DFT results

## NiCuAl3 (P-3m1), Li substituting for Cu, 1 in 6
rev-vdW-DF2 results
density of states within about 0.4 eV of the Fermi energy: 0.204 states/eV per atom

## rhombohedral CsGeBr3 (R3m), In substituting for Ge, 1 in 7
GGA-PBE results
remark: doubtful: it includes the strain energy of another functional's geometry
substitution energy: -0.09 eV

## monoclinic AlGaO3(100) surface, 11.8 Å film
HSE06@PBE results
electron affinity: 3.44 eV

## B12AsP (R3m, rhombohedral), neutral B vacancy (VB) (site 3 of 4), 56-atom cell, from the pure elements
r²SCAN results
formation energy E_f: 5.12 eV

## ZnGeN2 (P3m1), (11-20) surface, 9.6 Å film
GGA-PBEsol results
electron affinity: 5.17 eV

## ordered ZnSe0.2Te0.8 (R3m, rhombohedral)
PET-MAD-S 1.6 (machine-learned potential) results
Voigt–Reuss–Hill shear modulus: 24.85 GPa
VRH-averaged elastic modulus E: 63.74 GPa
stiffness matrix element C11: 86.75 GPa
stiffness matrix element C12: 31.53 GPa
stiffness matrix element C13: 27.42 GPa
stiffness matrix element C33: 93.87 GPa

## zinc blende Si0.5Ge0.5(110) surface, 7.8 Å film, hydrogen-capped
rSCAN results
ionization potential: 4.77 eV

## ordered In0.5Ga0.5Se (Pm, monoclinic), two-dimensional (2D) nanosheet, 1 layer
PBE+D3(BJ) results
average nearest-neighbor distance: 2.514 Å
thickness between the outermost atoms: 5.157 Å
a-axis length: 3.879 Å
b-axis lattice constant: 6.744 Å

## WN(10-10) surface (P63mc, hexagonal), 5.0 Å film
DFT-LDA results
vertical distance between the film's topmost and bottommost nuclei: 3.397 Å

## CoAgCu (I4mm), (110) surface, 9.2 Å film
MACE-MPA-0 (machine-learned potential) results
surface energy σ: 1.13 J/m^2

## demicheleite-(Cl) (BiSCl) (Pnma, orthorhombic), neutral Bi self-interstitial (Bi_i), 24-atom cell
r2SCAN+rVV10 results
theoretical largest energy gap near the Fermi level: 1.229 eV
theoretical highest occupied to lowest unoccupied eigenvalue gap: 0.000 eV
expt.: undoped BiSCl (SbSI type, Pnma): band gap 1.89 eV

## TiPtSi (Pnma), (010) surface, 9.4 Å film
GGA-PBEsol results
surface energy σ: 2.56 J/m^2

## KBiO3 (R-3, rhombohedral)
MACE-MPA-0 (machine-learned potential) results
E_f: -1.35 eV/atom

## LuRuS2 (R-3m, rhombohedral)
GGA-PBE results
a-axis length: 3.847 Å
unit cell dimension c: 15.68 Å
mass density: 8.433 g cm⁻³
average nearest-neighbor distance: 2.533 Å
min. internuclear distance: 2.484 Å

## fluorite-type NiSi2, Si-site As (AsSi), 1 in 16
GGA-PBEsol results
density of states within about 0.4 eV of the Fermi energy: 0.288 states/eV per atom

## ZB InP(110) surface, 8.4 Å film
GLLB-SC results
theoretical band gap: 2.26 eV
expt.: bulk InP (zinc blende, F-43m): band gap 1.34 eV (300 K)

## W2MoS5Se (Cm, monoclinic), two-dimensional (2D) nanosheet, 1 layer
rev-vdW-DF2 results
remark: doubtful
ionization potential: 5.95 eV

## GaAl2N3 (Cm, monoclinic)
HSE results
theoretical largest energy gap near the Fermi level: 4.649 eV
theoretical highest occupied to lowest unoccupied eigenvalue gap: 4.649 eV
expt.: GaAl2N3 (alloy, P63mc): band gap 4.87 eV (film, optical transmittance and reflectance)

## Au2O in the cuprite structure, neutral O vacancy (VO), 24-atom cell, Au-rich
GGA-PBEsol results
formation energy E_f: 0.36 eV

## ordered Ge0.0625Si0.9375 (Amm2, orthorhombic), Si-site In (InSi) (site 4 of 8), 1 in 30
GGA-PBEsol results
remark: doubtful
net magnetic moment of the simulation cell (spin only): 0.100 μB
maximum atom-resolved spin moment: 0.014 μB

## Ga4AsPSb2 (Pm), neutral P interstitial, 32-atom cell
HSE06+D3(BJ) results
theoretical largest energy gap near the Fermi level: 0.648 eV
theoretical highest occupied to lowest unoccupied eigenvalue gap: 0.648 eV
net magnetic moment of the simulation cell (spin only): 1 μB
maximum atom-resolved spin moment: 0.199 μB

## ordered Ta0.75Nb0.25S2, two-dimensional (2D) nanosheet
DFT-LDA results
density of states within about 0.4 eV of the Fermi energy: 0.611 states/eV per atom

## GeSb2S2Te2 (R3m), neutral Sb vacancy (site 1 of 2), 28-atom cell
rev-vdW-DF2 results
mean outward displacement of first-shell atoms from the defect site: 0.083 Å
displacement d_max of the most displaced host atom: 0.287 Å

## Li2Mg (Cmcm, orthorhombic), neutral Li-on-Mg antisite defect (LiMg), 36-atom cell
rSCAN results
density of states within about 0.4 eV of the Fermi energy: 0.461 states/eV per atom